Computed values

PET-OMat-S (machine-learned potential) predicts that InAgMgS3 (Cm, monoclinic) has a formation enthalpy of -0.76 eV per atom.
r²SCAN+rVV10 gives VSe5 (Cmcm, orthorhombic) (remark: doubtful: it includes the strain energy of another functional's geometry) a formation enthalpy of -0.42 eV per atom.
DFT-r2SCAN predicts that Ni2Ru6Sc3Y (R3m, rhombohedral) has a formation enthalpy of -0.41 eV per atom.
DFT-PBEsol predicts that Al2GaRu3 (Cmmm, orthorhombic) has a formation enthalpy of -0.53 eV per atom.
DFT-PBEsol gives Co6CrMn2Ge3 (C2/m, monoclinic) a formation enthalpy of -0.17 eV per atom.
r²SCAN+SOC predicts that Ca4BaTeSe4 (C2/m, monoclinic) (remark: doubtful: it includes the strain energy of another functional's geometry) has a formation enthalpy of -2.22 eV per atom.
BLYP+D3 predicts that Cd5S2Se3 (Cm, monoclinic) (remark: doubtful: it includes the strain energy of another functional's geometry) has a formation enthalpy of -0.80 eV per atom.
DFT-r2SCAN gives Pd6Cu2Ge (C2/m) a formation enthalpy of -0.23 eV per atom.
r²SCAN+D3(BJ) predicts that Ta2NiSe6 (C2/m, monoclinic) has a formation enthalpy of -0.76 eV per atom.
WC predicts that Au4InTlK2I8 (P222, orthorhombic) has a formation enthalpy of -0.73 eV per atom.
DFT (LDA) predicts that AlZn2PtY4 (R-3m, rhombohedral) (remark: doubtful: it includes the strain energy of another functional's geometry) has a formation enthalpy of -0.58 eV per atom.
DFT-r2SCAN gives CdIn2SnP4 (I-42m) a formation enthalpy of -0.27 eV per atom.
MACE-MPA-0 (machine-learned potential) gives zirconium ditelluride (ZrTe2) (R-3m, rhombohedral) (remark: doubtful: it includes the strain energy of another functional's geometry) a formation enthalpy of -0.90 eV per atom. In the lab, ZrTe2 (P-3m1) shows a formation enthalpy of -294.1 kJ/mol (powder, 298.15 K, fluorine combustion calorimetry).
DFT-r2SCAN predicts that SnInCu (P42/mmc, tetragonal) has a formation enthalpy of -0.01 eV per atom.
DFT-r2SCAN gives BiTaY2O8 (I-4m2, tetragonal) a formation enthalpy of -2.75 eV per atom.
DFT-HSE06 gives a 2D form of Mo2SeTe3 (C2/m, monoclinic) (1 layer) (remark: doubtful: it includes the strain energy of another functional's geometry) a formation enthalpy of -0.42 eV per atom.
PET-OMAD-S (machine-learned potential) predicts that B20 RuGe (P213, cubic) has a formation enthalpy of -0.33 eV per atom.
DFT-PBEsol predicts that IrV3 (Fm-3m, cubic) has a formation enthalpy of -0.42 eV per atom.
rVV10 gives Sn3MoHfSe10 (Cm, monoclinic) a formation enthalpy of -0.47 eV per atom.
DFT-r2SCAN predicts that SnIn2Au6 (C2/m, monoclinic) has a formation enthalpy of -0.12 eV per atom.
DFT-HSE06 predicts that RhPt3Zn4 (P4/mmm) has a formation enthalpy of -0.70 eV per atom.
vdW-DF-C09 gives Sr2Ca2Pt2Pd (R3m) a formation enthalpy of -0.71 eV per atom.
DFT-PBEsol gives CuAg6Au5 (Immm, orthorhombic) a formation enthalpy of -0.03 eV per atom.
MACE-MPA-0 (machine-learned potential) predicts that Ni3Al2 (Fdd2) has a formation enthalpy of -0.52 eV per atom.
DFT-r2SCAN predicts that HgGa4As4S (R3m) has a formation enthalpy of -0.42 eV per atom.
DFT-r2SCAN gives Ta4HfC4 (I4/m, tetragonal) a formation enthalpy of -0.79 eV per atom.
DFT-HSE06 gives Al2Ge2O7 (P21/c, monoclinic) (remark: doubtful: it includes the strain energy of another functional's geometry) a formation enthalpy of -2.37 eV per atom.
DFT-HSE06 predicts that NiTi4Ge3 (I4/mcm, tetragonal) (remark: doubtful: it includes the strain energy of another functional's geometry) has a formation enthalpy of -0.67 eV per atom.
PET-OMat-S (machine-learned potential) gives Ni5GeAs2 (Immm, orthorhombic) a formation enthalpy of -0.25 eV per atom.
PET-OMat-S (machine-learned potential) predicts that K5CuBi2 (R-3m) has a formation enthalpy of -0.29 eV per atom.
DFT-r2SCAN predicts that Cd2SiGeO6 (R3, rhombohedral) has a formation enthalpy of -1.94 eV per atom.
PET-OMAD-S (machine-learned potential) gives CuGe2As3 (Cc, monoclinic) a formation enthalpy of -0.02 eV per atom.